Computed values

At the N12-SX level, Ga1 Sb1 shows a calculated band gap of 0.80 eV. Measurements on it find a band gap of 0.72 eV (zinc blende, 300 K, optical absorption). According to LDA, ReCrB2 (Amm2) has a calculated band gap of 0.00 eV.